Computed values

We ran HSE06 on In1 Lu1 Se2 (R3m) ((0001) in-plane biaxial strain of +0.5%) and found that its theoretical Eg (direct) is 2.125 eV, its E_strained − E_unstrained is 0.346 meV/atom and its average in-plane normal stress (+ tensile, − compressive) is 0.393 GPa.

We ran DD-r2SCANH on O6 Sc2 Sn1 Sr1 (R3) and found that its theoretical Eg (direct) is 6.141 eV.

We ran r2SCAN on Cs2 F4 Sr1 (I4/mmm) ((001) in-plane biaxial strain of +1%) and found that its theoretical Eg (direct) is 6.452 eV.

When ordered CdS0.25Se0.75 (Pmn21) (pressure: 1.5 GPa) is calculated with r2SCAN, the theoretical Eg (direct) is 1.283 eV.

When C4 Mg1 N4 Pb1 S4 (I-4) is calculated with PBEsol, the theoretical Eg (direct) is 2.248 eV.

We ran HSE06 on ordered CuIn0.5Ga0.5Te2 (I-42m) ((001) in-plane biaxial strain of +1.5%) and found that its theoretical Eg (direct) is 0.693 eV, its E_strained − E_unstrained is 2.658 meV/atom and its average in-plane normal stress (+ tensile, − compressive) is 0.959 GPa. As measured, CuIn0.5Ga0.5Te2 (alloy, I-42d) has a band gap of 1.27 eV (film, optical absorption).

When Au1 C4 N4 Rb3 (R3c) is calculated with GW (G0W0@r2SCAN), the theoretical Eg (direct) is 6.775 eV.

We ran RS-DDH on La2 O6 Ti1 Zn1 (R-3) and found that its theoretical Eg (direct) is 5.121 eV. Experimentally, La2 O6 Ti1 Zn1 (P21/c) has a band gap of 3.9 eV (powder, diffuse reflectance).

When YVO4 (P4/nbm) is calculated with HSE06, the theoretical Eg (direct) is 3.731 eV. Experiment gives YVO4 (I41/amd) a band gap of 3.7 eV (phosphor host, Eu activated).

When Rb2PdF2Cl2 (Pmm2) is calculated with DD-RSH-CAM, the theoretical Eg (direct) is 6.766 eV.

When Al1 N1 (applied [0001]–[11-20] shear of +3.38%) is calculated with optB88-vdW, the theoretical Eg (direct) is 4.261 eV. Experiment gives unstrained Al1 N1 (wurtzite, P63mc) a band gap of 6.28 eV (300 K).

We ran PBEsol on Ge2 Hf1 O8 Sn1 (C2/m) and found that its theoretical Eg (direct) is 1.798 eV.

We ran HSE06 on As2 B5 P1 Sb2 (Imm2) and found that its theoretical Eg (direct) is 1.002 eV.

We ran DD-PBE0 on Ag6 As1 P1 S8 (Pm) (uniaxially strained by -2.4% along [100], zero transverse strain) and found that its theoretical Eg (direct) is 1.817 eV.

When Ba1 Cu1 P1 (I41md) is calculated with HISS+SOC, the theoretical Eg (direct) is 1.220 eV.

We ran HSE06 on Be1 Ge1 N2 (I-42d) ((100) in-plane biaxial strain of +1.6%) and found that its theoretical Eg (direct) is 4.517 eV. Experimentally, unstrained Be1 Ge1 N2 (Pmc21) has a band gap of 4.9 eV (powder, diffuse reflectance).

When AgAlSe2O8 (C2/m) is calculated with HSE06, the theoretical Eg (direct) is 3.991 eV.

We ran HSE06 on O2 Sn1 Zn1 (P63mc) and found that its theoretical Eg (direct) is 1.875 eV.

We ran DD-RSH-CAM on ordered Cd0.75Zn0.25Se0.75Te0.25 (Cm) (-1.5% uniaxial strain parallel to [100]) and found that its theoretical Eg (direct) is 1.780 eV.

When tetragonal zircon BiVO4 (I41/amd) (+1.6% uniaxial strain along [100], other dimensions held) is calculated with PBE0, the theoretical Eg (direct) is 4.700 eV, the E_strained − E_unstrained is 2.011 meV/atom and the axial stress under uniaxial loading (tensile positive) is 2.666 GPa.

We ran r2SCAN+D3(BJ)-ATM on ScNbO4 (Pnc2) and found that its theoretical Eg (direct) is 3.819 eV. Measurements on ScNbO4 (monoclinic wolframite-type, P2/c) find a band gap of 4.8 eV (powder, UV-vis diffuse reflectance).

When TiNH (F-43m) (on the lattice of ZrNH) is calculated with B1WC, the theoretical Eg (direct) is 1.383 eV.

We ran PBEsol on Sc6WO12 (R-3) (+3.6% shear strain between [1-100] and [0001]) and found that its theoretical Eg (direct) is 3.326 eV.

When monoclinic Cu2GeS3 (Cc) ((010) biaxial strain, ε∥ = +1.5%, ε⊥ = 0) is calculated with M06-SX, the theoretical Eg (direct) is 1.419 eV. When unstrained Cu2GeS3 (Cc) is measured, the band gap is 1.65 eV (powder, 295 K, quantum-efficiency edge).